{"formula": "Pd2Te3Se", "sg": "P-3m1", "xc": "r2SCAN meta-GGA", "formation enthalpy [eV/atom]": -0.3}
{"formula": "Ag₂Cd₂InV₃O₁₂", "sg": "Cc, #9", "xc": "HSE06 hybrid DFT", "computed smallest direct gap [eV]": 3.63}
{"formula": "Sc₂NiAs", "sg": "Cmcm, #63", "xc": "r2SCAN meta-GGA", "magnetization M [μ_B/atom]": 0.0}
{"formula": "GaAl₅O₉", "sg": "P3c1, #158", "xc": "r2SCAN meta-GGA", "formation enthalpy [eV/atom]": -3.1}
{"formula": "Ca₂Ag₂InV₃O₁₂", "sg": "Cc, #9", "xc": "HSE06 hybrid DFT", "computed bandgap [eV]": 3.8}
{"formula": "LiTi₁₆Ta₅C₁₄O₉", "sg": "P1, #1", "xc": "r2SCAN meta-GGA", "shear modulus μ [GPa]": 135, "E [GPa]": 332}
{"formula": "Li4MgGe2Se7", "sg": "Cc", "xc": "HSE06 hybrid DFT", "computed smallest direct gap [eV]": 2.90, "computed fundamental gap including spin–orbit effects [eV]": 2.80}
{"formula": "Mg2FeTa2O8", "sg": "C2/c", "xc": "r2SCAN+U", "formation enthalpy [eV/atom]": -2.9}
{"formula": "Bi₁₄SnTcAs₈S₁₂", "sg": "Pm, #6", "xc": "r2SCAN meta-GGA", "bulk elastic modulus [GPa]": 28}
{"formula": "BaAg2GeS4", "sg": "I-42m", "xc": "r2SCAN meta-GGA", "average volume per atom [Å³/atom]": 24, "measured": "volume = 23.36 Å³/atom (diffraction)"}
{"formula": "Li₂₈Zr₁₇N₃₂", "sg": "Cm, #8", "xc": "HSE06 hybrid DFT", "computed bandgap [eV]": 2.2}
{"formula": "Zr₃Ir₃SiP₂", "sg": "P6̄2m, #189", "xc": "DFT (PBEsol)", "average volume per atom [Å³/atom]": 15}
{"formula": "ordered Hg₀.₈Cd₀.₂Te", "sg": "P2₁, #4", "xc": "r2SCAN+rVV10", "weighted surface energy of the Wulff shape [J/m^2]": 0.16, "fraction of the Wulff shape covered by the predominant {hkl} family [%]": 51, "ECS flatness": 1.53, "formation energy of a 5-nanometer particle [eV/atom]": -0.129}
{"formula": "DyMnGa", "sg": "P-62m", "xc": "r2SCAN meta-GGA", "D_calc [g/cc]": 7.77, "decomposition energy (negative if stable) [meV atom⁻¹]": -21, "Fermi-level density of states [per eV per atom]": 0.27}
{"formula": "LaAsO₄", "sg": "I4₁/amd, #141", "xc": "r2SCAN meta-GGA", "formation enthalpy [eV/atom]": -2.6, "measured": "LaAsO4 (P21/c): formation enthalpy = -1556.9 kJ/mol, or -2.6894 eV/atom (298 K)"}
{"formula": "TaMoGaB3", "sg": "Cmcm", "case": "neutral Ga vacancy, Ga-rich", "xc": "r2SCAN meta-GGA", "ΔEf [eV]": -0.2}
{"formula": "MgZnWO₅", "sg": "C2/m, #12", "xc": "r2SCAN meta-GGA", "magnetization M [μ_B/atom]": 0.0}
{"formula": "KV₂Mo₂O₈(AsO₄)", "sg": "P2₁2₁2₁, #19", "xc": "HSE06 hybrid DFT", "computed smallest direct gap [eV]": 2.59, "computed fundamental gap including spin–orbit effects [eV]": 2.57}
{"formula": "NaZrPd6", "sg": "I4/mmm", "xc": "r2SCAN meta-GGA", "D_calc [g/cc]": 9.85, "crystal binding energy relative to isolated atoms [eV/atom]": 4.37, "Fermi-level density of states [per eV per atom]": 0.829}
{"formula": "Sc₂Te₃", "sg": "P2/m, #10", "xc": "r2SCAN+rVV10", "bulk elastic modulus [GPa]": 40}
{"formula": "Li₂CuSb", "sg": "F4̄3m, #216", "xc": "HSE06 hybrid DFT", "magnetization M [μ_B/atom]": 0.0}
{"formula": "RhTi₃Se₆", "sg": "P3̄1m, #162", "xc": "r2SCAN meta-GGA", "bulk elastic modulus [GPa]": 76}
{"formula": "Cs₂LiGaAs₂", "sg": "Ibam, #72", "xc": "G₀W₀@r2SCAN", "computed fundamental band gap from G₀W₀ [eV]": 2.11}
{"formula": "Sr₃Yb₂As₃", "sg": "P6₃/mcm, #193", "xc": "r2SCAN+rVV10", "remark": "the magnetic order is undecided", "magnetization M [μ_B/atom]": 0.1}
{"formula": "IrCu₃", "sg": "P2/c, #13", "xc": "r2SCAN meta-GGA", "computed bandgap [eV]": 0.0}
{"formula": "LiBeAl3Si33C36", "sg": "Cm", "xc": "DD-r2SCANH", "computed bandgap [eV]": 3.4}
{"formula": "Mg₃Al₁₄O₂₄", "sg": "Cm, #8", "xc": "HSE06 hybrid DFT", "computed smallest direct gap [eV]": 6.59}
{"formula": "Dy3Sc2Ga3O12", "sg": "I41/acd", "xc": "r2SCAN meta-GGA", "shear modulus μ [GPa]": 75, "E [GPa]": 195}
{"formula": "Li₂Mg₃Hg₃SiS₉", "sg": "Cm, #8", "xc": "r2SCAN+rVV10", "average volume per atom [Å³/atom]": 22}
{"formula": "Nd₂O₂Te", "sg": "I4/mmm, #139", "xc": "HSE06 hybrid DFT", "remark": "4f levels left out", "computed smallest direct gap [eV]": 2.96, "computed fundamental gap including spin–orbit effects [eV]": 2.16}
{"formula": "CsTh₂As₂P", "sg": "P3̄m1, #164", "xc": "HSE06 with spin-orbit coupling", "minimum direct gap minus fundamental gap from HSE06 with spin-orbit coupling [eV]": 0.06, "SOC-induced band gap narrowing (HSE06) [eV]": 0.05}
{"formula": "RaIr₂P₂(202̄1) surface", "sg": "P3₂21, #154", "xc": "r2SCAN meta-GGA", "remark": "may be polar", "surface energy σ [J/m^2]": 0.9}